| Formula | Symmetry | System | Functional | Remark | Result | measured |
|---|---|---|---|---|---|---|
| tetragonal BaO₆PbTi₂ | P4/mmm, tetragonal | pressurized to 5 GPa | GGA-PBEsol | - | volume 12.0 Å³ per atom | - |
| beta-BiI | C2/m, monoclinic | (001)-plane biaxial strain: +3% | PBE+D3(BJ) | - | volume 41.0 Å³ per atom | unstrained BiI (C2/m): volume 39.78 Å³/atom (diffraction) |
| tetragonal GaO₃Sc | I4/mcm, tetragonal | - | SevenNet-l3i5 (machine-learned potential) | - | energy of formation -2.37 eV per atom | - |
| Cd2HgF6 | Immm | +2% biaxial strain in the (100) plane | DFT-LDA | - | energy relative to the unstrained cell 3.930 meV/atom; mean in-plane stress, positive in tension 2.470 GPa | - |
| trigonal CoMgO₂ | P3m1, trigonal | - | DFT-LDA | not the ground state | energy of formation -1.84 eV per atom | - |
| orthorhombic AlMo₃Nb₃Pt | Pmm2, orthorhombic | (100)-plane biaxial strain: -0.75% | GGA-PBE | - | density of states within about 0.2 eV of the Fermi level 1.111 states/eV per atom | - |
| trigonal AlCu₂GaO₄ | P3̄m1, trigonal | (0001)-plane biaxial strain: -2% | TPSS | - | theoretical smallest direct gap 2.172 eV | - |
| rhombohedral ordered CdS₀.₆Se₀.₄ | R3m, rhombohedral | [0001] axis strained uniaxially by +1.5% | GGA-PBEsol | - | mean electron mass 0.08 electron masses | - |
| CoRuGeSi | Pmn21 | - | MACE-MPA-0 (machine-learned potential) | - | volume 13.6 Å³ per atom | - |
| Cu3Au-type Pt₃V | - | - | GGA-PBEsol | - | elastic constant C44 155.0 GPa; largest spin moment on one atom 1.367 μB; Poisson's ratio (Hill average) 0.303; longitudinal speed of sound in a polycrystal 4.907 km/s; transverse speed of sound in a polycrystal 2.607 km/s; elastic Debye temperature 355.8 K | Pt3V (phase not stated): ordered moment 1 μB (for V, 1.7 K, atomically ordered) |
| MgCo6P4 | P-6m2 | on the lattice of MgRh6P4 | GGA-PBEsol | - | mean distance to the nearest neighbour 2.428 Å; mean distance from the Co site to its first shell of neighbours 2.405 Å | - |
| cubic diamond (C) | - | (001)-plane biaxial strain: -3% | GGA-PBE | - | volume 5.4 Å³ per atom | unstrained C (Fd-3m): volume 5.67 Å³/atom (323 K, diffraction) |
| w-AsB | - | biaxially strained by +2% in the (0001) plane, cell otherwise fixed | CHGNet 0.3.0 (machine-learned potential) | - | energy relative to the unstrained cell 6.971 meV/atom; mean in-plane stress, positive in tension 3.881 GPa | - |
| body-centered tetragonal In | - | - | SevenNet-l3i5 (machine-learned potential) | - | volume 27.7 Å³ per atom | volume 26.02 Å³/atom (diffraction) |
| trigonal C₂SiZr | P3m1, trigonal | - | r2SCAN meta-GGA | doubtful | mean electron mass 0.56 electron masses | - |
| Eu2Sc2CAs2 | P-6m2 | - | r2SCAN meta-GGA | - | theoretical band gap 0.00 eV | - |
| cubic AlHfPd | F4̄3m, cubic | - | optB88-vdW | - | lowest optical phonon at the zone centre (negative if imaginary) 163.8 cm⁻¹ | - |
| tetragonal Al₂MgO₆Zr | P4/mmm, tetragonal | - | SCAN | - | theoretical band gap 2.34 eV | - |
| rhombohedral C₄HfTa₂W | R3m, rhombohedral | - | PET-MAD-S 1.6 (machine-learned potential) | - | lowest optical phonon at the zone centre (negative if imaginary) 79.81 cm⁻¹ | - |
| 2H-SiC | P63mc | started as wurtzite | GGA-PBEsol | - | energy relative to the P3m1 structure 2.74 meV/atom | - |
| tetragonal AlAsO₄ | I4̄, tetragonal | - | GW (G0W0 from PBE) | - | theoretical band gap 7.67 eV | - |
| CuAu-ordered Ga₀.₅Al₀.₅As | P4̄m2, tetragonal | (001)-plane biaxial strain: -1% | GGA-PBE | - | strain normal to the (001) plane 0.895 % | - |
| MoSSe | - | two-dimensional crystal | GGA-PBEsol | - | mean in-plane Young's modulus of the sheet 123.7 N/m | - |
| rhombohedral AsI₃ | R3̄, rhombohedral | +1.6% axial strain along [11̄00] at fixed cross-section | r2SCAN+D4 | - | theoretical smallest direct gap 2.406 eV | - |
| trigonal ordered Ta₀.₃₇₅Nb₀.₆₂₅N | P3m1, trigonal | biaxially strained by +3% in the (0001) plane, cell otherwise fixed | r2SCAN meta-GGA | - | density of states within about 0.4 eV of the Fermi level 0.090 states/eV per atom; energy relative to the unstrained cell 47.29 meV/atom; mean in-plane stress, positive in tension 21.94 GPa | - |
| orthorhombic B₂InN₃ | Cmc2₁, orthorhombic | - | GGA-PBEsol | without LO-TO splitting | top optical phonon 1034 cm⁻¹ | - |
| cubic perovskite BaO₃Ti | - | - | PW91 | - | volume 13.0 Å³ per atom | volume 13.14 Å³/atom (298 K, diffraction) |
| rhombohedral GaSe₂Tl | R3̄m, rhombohedral | - | PBE+U | - | density of states within about 0.2 eV of the Fermi level 0.085 states/eV per atom | - |
| B20 RuGe | P213 | -2% biaxial strain in the (111) plane | GGA-PBE | - | volume 14.2 Å³ per atom | - |
| tetragonal GaInMg | I4̄m2, tetragonal | - | PET-MAD-S 1.6 (machine-learned potential) | - | energy of formation 0.08 eV per atom | - |
| Si5Ge4Sn | R3m | - | MACE-MPA-0 (machine-learned potential) | - | volume 22.9 Å³ per atom | - |
| rhombohedral ordered NaCl₀.₈Br₀.₂ | R3̄m, rhombohedral | (0001)-plane biaxial strain: -2.4% | DFT-LDA | - | volume 20.9 Å³ per atom | - |